Calculated properties

HfTi2Fe3Co3Ga3 (Imm2) was studied in r²SCAN, where its lattice constant a equals 4.118 Å, its lattice constant b equals 12.36 Å, its lattice constant c equals 5.832 Å, its density equals 9.261 g/cm³ and its mean distance to the nearest neighbour equals 2.488 Å.
C2Cl4N3P (Cmcm) was studied in r²SCAN+D3(BJ), where its lattice constant a equals 7.014 Å, its lattice constant b equals 12.80 Å, its lattice constant c equals 8.616 Å, its density equals 2.051 g/cm³ and its mean distance to the nearest neighbour equals 1.560 Å.
B3P2As (Pmm2) (at 16 GPa) was studied in GGA-PBEsol, where its lattice constant a equals 3.165 Å, its lattice constant b equals 9.497 Å, its lattice constant c equals 4.477 Å, its density equals 4.178 g/cm³, its mean distance to the nearest neighbour equals 1.919 Å and its shortest distance from B to its first shell of neighbours equals 1.896 Å.
Within rev-vdW-DF2, Sn3S2Te4 (P3m1) (+3% uniaxial strain along [11-20]) is found to have a lattice constant a of 4.011 Å, a lattice constant c of 18.12 Å, a density of 6.035 g/cm³, a mean distance to the nearest neighbour of 2.836 Å, a shortest distance from Te to its first shell of neighbours of 2.920 Å and a longest distance from Te to its first shell of neighbours of 2.980 Å.
B5 Ga3 N6 Sb2 (Pm) was studied in GGA-PBEsol (remark: doubtful: the cells may differ in a second way, such as a distortion that only some of them made, so their differences needn't come from the stated change), where its lattice constant a equals 5.041 Å, its lattice constant b equals 6.089 Å, its lattice constant c equals 6.831 Å, its density equals 4.679 g/cm³, its mean distance to the nearest neighbour equals 1.603 Å and its shortest distance from B to its first shell of neighbours equals 1.391 Å.
Pb3 S1 Sn3 Te5 (Cm) ((001) in-plane biaxial strain of -1.6%) was studied in HSE, where its lattice constant a equals 23.30 Å, its lattice constant b equals 4.419 Å, its lattice constant c equals 7.888 Å, its density equals 7.139 g/cm³, its mean distance to the nearest neighbour equals 2.988 Å and its shortest distance from Sn to its first shell of neighbours equals 2.628 Å.
NaBa4Ta3O12 (Im-3m) was studied in HSE, where its lattice constant a equals 8.276 Å, its density equals 7.658 g/cm³ and its mean distance to the nearest neighbour equals 2.168 Å.
magnesium cadmium mercury sulfide (MgCdHgS$_3$) (C222$_1$) was studied in r²SCAN, where its lattice constant a equals 5.829 Å, its lattice constant b equals 17.38 Å, its lattice constant c equals 5.837 Å, its density equals 4.868 g/cm³ and its mean distance to the nearest neighbour equals 2.481 Å.
As1 Cu1 S2 (R3m) was studied in GGA-PBEsol, where its lattice constant a equals 4.129 Å, its lattice constant c equals 16.17 Å, its density equals 4.228 g/cm³ and its mean distance to the nearest neighbour equals 2.262 Å.
Within HSE, mercury magnesium zinc selenide (Hg$_2$MgZnSe$_4$) (C2) is found to have a lattice constant a of 8.475 Å, a lattice constant b of 12.00 Å, a lattice constant c of 5.994 Å, a density of 6.214 g/cm³ and a mean distance to the nearest neighbour of 2.538 Å.
scandium indium gallium oxide (ScInGa$_2$O$_6$) (Imm2) was studied in r²SCAN, where its lattice constant a equals 3.299 Å, its lattice constant b equals 23.82 Å, its lattice constant c equals 5.736 Å, its density equals 5.823 g/cm³ and its mean distance to the nearest neighbour equals 1.976 Å.
Within r²SCAN, C1 N1 Nb1 W1 (Pm) ((001) in-plane biaxial strain of -1%) is found to have a lattice constant a of 5.376 Å, a lattice constant b of 3.140 Å, a lattice constant c of 6.024 Å, a density of 9.888 g/cm³, a mean distance to the nearest neighbour of 1.982 Å and a shortest distance from W to its first shell of neighbours of 1.943 Å.
Within r²SCAN, Hg5 Mg1 S2 Te4 (P3m1) is found to have a lattice constant a of 4.492 Å, a lattice constant c of 21.96 Å, a density of 6.932 g/cm³, a mean distance to the nearest neighbour of 2.711 Å, a shortest distance from Te to its first shell of neighbours of 2.765 Å and a longest distance from Te to its first shell of neighbours of 2.858 Å.
Within r²SCAN, C1 Ge2 Sn3 (P$\bar{4}$m2) is found to have a lattice constant a of 4.069 Å, a lattice constant c of 17.44 Å, a density of 5.905 g/cm³, a mean distance to the nearest neighbour of 2.461 Å, a shortest distance from Sn to its first shell of neighbours of 2.332 Å and a longest distance from Sn to its first shell of neighbours of 2.599 Å.
Within r²SCAN, ScNiAl$_2$ intermetallic (Cmcm) (ε_[100] = +1.2%, uniaxial) is found to have a lattice constant a of 4.034 Å, a lattice constant b of 9.494 Å, a lattice constant c of 6.616 Å, a density of 4.131 g/cm³, a mean distance to the nearest neighbour of 2.461 Å and a shortest distance from Ni to its first shell of neighbours of 2.410 Å.
Within r²SCAN, Nb$_3$Al$_2$ intermetallic (P4/mbm) is found to have a lattice constant a of 6.992 Å, a lattice constant c of 3.491 Å, a density of 6.474 g/cm³, a mean distance to the nearest neighbour of 2.600 Å, a shortest distance from Al to its first shell of neighbours of 2.485 Å and a longest distance from Al to its first shell of neighbours of 2.761 Å.
SrAg$_2$AuGa$_4$ intermetallic (I4/mmm) (ε_[001] = +1.2%, uniaxial) was studied in r²SCAN, where its lattice constant a equals 6.205 Å, its lattice constant c equals 17.35 Å, its density equals 7.747 g/cm³, its mean distance to the nearest neighbour equals 2.735 Å, its shortest distance from Sr to its first shell of neighbours equals 3.396 Å and its longest distance from Sr to its first shell of neighbours equals 3.608 Å.
B1 C1 U1 (Cmcm) ((001) in-plane biaxial strain of +1.6%) was studied in r²SCAN, where its lattice constant a equals 3.677 Å, its lattice constant b equals 12.10 Å, its lattice constant c equals 3.248 Å, its density equals 11.99 g/cm³, its mean distance to the nearest neighbour equals 1.850 Å and its shortest distance from B to its first shell of neighbours equals 1.587 Å. Experiment gives B1 C1 U1 (Cmcm) a = 3.59, b = 11.978, c = 3.347 Å (X-ray diffraction, on the paper's own axes).
C14N2H6SeS (P1) was studied in r²SCAN+D3(BJ), where its lattice constant a equals 3.836 Å, its lattice constant b equals 5.880 Å, its lattice constant c equals 12.29 Å, its density equals 1.908 g/cm³, its mean distance to the nearest neighbour equals 1.254 Å and its shortest distance from Se to its first shell of neighbours equals 1.865 Å.
Within HSE, As4 La1 Sc3 Se4 (Pm) ((010) in-plane biaxial strain of +1.5%) is found to have a lattice constant a of 7.178 Å, a lattice constant b of 3.740 Å, a lattice constant c of 9.603 Å, a density of 5.730 g/cm³, a mean distance to the nearest neighbour of 2.720 Å and a shortest distance from Se to its first shell of neighbours of 2.763 Å.
Within GGA-PBEsol, SnGe3STeSe2 (Pm) (Pm order with 62% unlike pairs) is found to have a lattice constant a of 4.095 Å, a lattice constant b of 7.990 Å, a lattice constant c of 5.742 Å, a density of 5.783 g/cm³ and a mean distance to the nearest neighbour of 2.660 Å.
Within GGA-PBEsol, FeTi2S4 (F-43m) (+3% biaxial strain in the (111) plane) is found to have a lattice constant a of 9.980 Å, a density of 3.748 g/cm³, a mean distance to the nearest neighbour of 2.288 Å, a shortest distance from S to its first shell of neighbours of 2.204 Å, a longest distance from S to its first shell of neighbours of 2.470 Å and a strain normal to the (111) plane of -2.843 %. As measured, unstrained FeTi2S4 (heideite, C2/m) has a density of 3.95 g/cm³.
Within r²SCAN, AgCu$_4$NiSn$_2$ intermetallic (Pm) ((010) in-plane biaxial strain of +1%) is found to have a lattice constant a of 5.542 Å, a lattice constant b of 4.298 Å, a lattice constant c of 5.586 Å, a density of 9.247 g/cm³, a mean distance to the nearest neighbour of 2.603 Å and a shortest distance from Ag to its first shell of neighbours of 2.638 Å.
Within r²SCAN, Ag3 Ba1 Ga4 Pd1 Sr1 (I2$_1$2$_1$2$_1$) (ε_[001] = +1.5%, uniaxial) is found to have a lattice constant a of 6.362 Å, a lattice constant b of 6.412 Å, a lattice constant c of 21.80 Å, a density of 6.976 g/cm³, a mean distance to the nearest neighbour of 2.780 Å and a shortest distance from Pd to its first shell of neighbours of 2.576 Å.
Within GGA-PBEsol, Co$_4$Fe$_3$Ni intermetallic (P$\bar{4}$m2) is found to have a lattice constant a of 3.450 Å, a lattice constant c of 7.194 Å, a density of 8.961 g/cm³, a mean distance to the nearest neighbour of 2.439 Å, a shortest distance from Co to its first shell of neighbours of 2.439 Å and a longest distance from Co to its first shell of neighbours of 2.530 Å.
Within GGA-PBEsol, CoPtPdNi$_5$ intermetallic (P4/mmm) is found to have a lattice constant a of 3.668 Å, a lattice constant c of 6.907 Å, a density of 11.69 g/cm³, a mean distance to the nearest neighbour of 2.470 Å, a shortest distance from Ni to its first shell of neighbours of 2.428 Å and a longest distance from Ni to its first shell of neighbours of 2.613 Å.
Within r²SCAN, Au$_6$Al intermetallic (R$\bar{3}$) is found to have a lattice constant a of 11.80 Å, a lattice constant c of 3.035 Å, a density of 16.46 g/cm³, a mean distance to the nearest neighbour of 2.602 Å, a shortest distance from Au to its first shell of neighbours of 2.602 Å and a longest distance from Au to its first shell of neighbours of 3.035 Å.
Within r²SCAN, titanium platinum nickel silicide (Ti$_3$Pt$_2$NiSi$_3$) (P3m1) (ε_[11$\bar{2}$0] = +1%, uniaxial) is found to have a lattice constant a of 4.079 Å, a lattice constant c of 9.978 Å, a density of 7.764 g/cm³, a mean distance to the nearest neighbour of 2.456 Å, a shortest distance from Ni to its first shell of neighbours of 2.377 Å and a longest distance from Ni to its first shell of neighbours of 2.488 Å.
strontium indium tin oxide (SrIn$_2$SnO$_6$) (R$\bar{3}$) was studied in HSE, where its lattice constant a equals 5.530 Å, its lattice constant c equals 17.65 Å, its density equals 5.671 g/cm³, its mean distance to the nearest neighbour equals 2.143 Å, its shortest distance from Sr to its first shell of neighbours equals 2.561 Å and its longest distance from Sr to its first shell of neighbours equals 2.561 Å.
zinc gallium fluoride (ZnGaF$_5$) (Immm) was studied in r²SCAN, where its lattice constant a equals 3.701 Å, its lattice constant b equals 6.261 Å, its lattice constant c equals 7.550 Å, its density equals 4.367 g/cm³ and its mean distance to the nearest neighbour equals 1.878 Å.
Within r²SCAN, VPt$_3$Zn$_2$ intermetallic (P4/mmm) ((001) in-plane biaxial strain of -1.6%) is found to have a lattice constant a of 2.741 Å, a lattice constant c of 11.17 Å, a density of 15.18 g/cm³, a mean distance to the nearest neighbour of 2.668 Å, a shortest distance from Pt to its first shell of neighbours of 2.666 Å and a longest distance from Pt to its first shell of neighbours of 2.741 Å.
Within r²SCAN+rVV10, Hf1 Nb1 S3 Te1 (P3m1) (ε_[1$\bar{1}$00] = -0.75%, uniaxial) is found to have a lattice constant a of 3.553 Å, a lattice constant c of 12.31 Å, a density of 6.083 g/cm³, a mean distance to the nearest neighbour of 2.559 Å, a shortest distance from Hf to its first shell of neighbours of 2.484 Å and a longest distance from Hf to its first shell of neighbours of 2.485 Å.